When O9 Sb2 Sr1 Ta2 [Fmm2] is calculated with DD-r2SCANH with spin-orbit coupling, the bandgap difference (lowest direct − fundamental, DD-r2SCANH) is 0.38 eV.

When K1 O5 Ta1 Ti1 [Pnma] is calculated with r2SCAN meta-GGA, the G is 36 GPa and the tensile modulus is 93 GPa.

When the (110) face of Ni8 U1 [I4/mmm] (spin-unpolarized) is calculated with r2SCAN meta-GGA, the E_vac − EF is 4.78 eV.

We ran r2SCAN meta-GGA on C1 Si64 [Cmm2] (spin-unpolarized) and found that its atomic volume is 20.0 A^3/atom.

We ran G0W0@r2SCAN (with r2SCAN's spin-orbit coupling added) on LaIn3S6 [P21/m] and found that its calculated direct bandgap Eg,dir (G0W0 with SOC) is 2.10 eV and its smallest vertical gap minus band gap by single-shot GW including spin-orbit effects is 0.08 eV.

When Mo1 O6 Sb2 [Fmm2] is calculated with r2SCAN+rVV10, the G is 39 GPa and the tensile modulus is 94 GPa.

We ran r2SCAN meta-GGA on the (100) surface of Cu2CdSiSe2S2 [C2] and found that its IP is 5.03 eV.

When Zn4B6O13 [I-43m] is calculated with HSE06 hybrid DFT, the calculated band gap is 5.48 eV. In experiments on it, the band gap is 5.71 eV (UV cutoff edge in transmission).